crystal	symmetry	case	measured	theory	remark	result
orthorhombic TiOBr	Pmmn	-	-	HSE06+D3	-	spin moment of Ti 0.67 μB
cubic RuSe2	-	-	volume = 17.41 Å³/atom (diffraction)	optB86b-vdW	-	volume 17.8 Å³/atom
demicheleite-(Cl) (BiSCl)	Pnma	-	formation enthalpy = -207.5 kJ/mol, or -0.7169 eV/atom (powder, 298 K, decomposition pressure measurements)	r²SCAN	-	formation energy -0.78 eV/atom
FePS3	C2/m	-	a = 5.95 Å (on the paper's own axes)	rVV10	-	lattice constant a 6.037 Å; lattice constant b 10.161 Å; lattice constant c 6.688 Å; cell angle β 106.71 degrees
calcite-type FeCO3	-	-	-	B3LYP	-	electronic permittivity 3.23
YGa2	P6/mmm	-	a = 4.211, c = 4.112 Å (diffraction)	PBE0	-	lattice constant a 4.192 Å; lattice constant c 4.122 Å
orthorhombic RbCuZrSe3	Cmcm	-	band gap = 0.95 eV (diffuse reflectance)	revTPSS	-	calculated least direct gap 0.26 eV
orthorhombic ZrGeTe4	Cmc2_1	-	-	r²SCAN	-	calculated least direct gap 0.67 eV
zincochromite (ZnCr2O4)	-	-	bulk modulus = 183.1 GPa (spinel)	PBE0	-	bulk modulus 202 GPa
cubic Al	Fm-3m	-	C44 = 28.2 GPa (fcc, single crystal)	BEEF-vdW	-	elastic constant C33 123 GPa; elastic constant C44 37.1 GPa; elastic constant C66 37.1 GPa
monoclinic Na2Zn3(SeO3)4	C2/c	on the r2SCAN structure	-	HSE06 with spin-orbit coupling	-	calculated least direct gap 5.24 eV
tetragonal KO2	I4/mmm	-	-	HSE06	-	calculated band gap 2.28 eV
cubic VO	-	-	volume = 8.57 Å³/atom (diffraction)	r2SCAN+U	-	volume 10.0 Å³/atom
wurtzite BeO	P63mc	-	refractive index = 1.719 (hexagonal, 293 K), size of the birefringence = 0.015 (bromellite, at 589 nm)	GGA-PBE	of the electrons alone, at long wavelengths	refractive index 1.76; birefringence 0.0184
monoclinic CuNb3O8	P2_1/c	-	volume = 11.67 Å³/atom (diffraction)	revPBE+D3	-	volume 11.6 Å³/atom
inverse spinel CuFe2O4	Imma	-	-	r2SCAN+rVV10	-	lattice constant a 5.759 Å; lattice constant b 5.734 Å; lattice constant c 8.790 Å
Rh2O3	R-3c	-	Rh2O3 (III, Pbca): band gap = 1.2 eV	vdW-DF3-opt2	-	calculated least direct gap 0.88 eV
alpha-MnS	-	on the r2SCAN structure	-	G₀W₀@r2SCAN+U with spin-orbit coupling	-	calculated band gap 3.56 eV
orthorhombic Cd2SnO4	-	on the r2SCAN structure	-	an optimally tuned hybrid with spin-orbit coupling	-	calculated least direct gap 2.41 eV
delafossite CuInO2	R-3m	-	volume = 13.60 Å³/atom (diffraction)	r2SCANh	-	volume 13.6 Å³/atom
Heusler Cu2NiSn	-	-	volume = 13.26 Å³/atom (diffraction)	r2SCAN+D4	-	volume 13.3 Å³/atom
cubic EuF2	-	-	-	BEEF-vdW	without LO-TO splitting	highest zone-center phonon frequency 262 cm-1
A15 Cr3Ir	-	-	-	LDA	-	spin moment of Cr 0.00 μB
TiMn2	P63/mmc	-	a = 4.82 Å (hP12)	RPBE	-	lattice constant a 4.769 Å; lattice constant c 7.899 Å
hexagonal FeGe	-	-	ordered moment = 1.67 μB (hexagonal, for Fe, 4.2 K)	LDA	-	spin moment of Fe 1.25 μB
cubic BaB6	Pm-3m	-	a = 4.271 Å (CaB6 type, 300 K, X-ray diffraction)	B3LYP	-	lattice constant a 4.282 Å
La2Zr2O7	Fd-3m	-	shear modulus = 94.2 GPa (pyrochlore, ceramic, 298 K, fully dense value, ultrasonic pulse-echo), Young's modulus = 204.6 GPa (polycrystal, 98.75% dense, ultrasonic reflection), Poisson's ratio = 0.28	rVV10	-	isotropic shear modulus 83.1 GPa; isotropic Young's modulus 212 GPa; isotropic Poisson's ratio 0.277; elastic constant C11 263 GPa; elastic constant C12 106 GPa; elastic constant C13 106 GPa
MgAl2O4 spinel	Fd-3m	-	C44 = 156.22 GPa (spinel, single crystal, 298 K, adiabatic, synthetic crystal, Brillouin scattering)	RPBE	-	elastic constant C33 243 GPa; elastic constant C44 138 GPa; elastic constant C66 138 GPa
tetragonal Na3SbS4	-	-	-	r2SCAN+D4	without LO-TO splitting	highest zone-center phonon frequency 394 cm-1
orthorhombic BaZn2As2	-	on the r2SCAN structure	-	DD-RSH-CAM with spin-orbit coupling	-	calculated least direct gap 0.69 eV
orthorhombic SbSeI	Pnma	-	a = 8.708, b = 4.131, c = 10.422 Å (on the paper's own axes)	GGA-PBE	-	lattice constant a 9.070 Å; lattice constant b 4.182 Å; lattice constant c 11.431 Å
rhombohedral GdFe3(BO3)4	R32	-	-	GGA-PBEsol	-	formation energy -2.12 eV/atom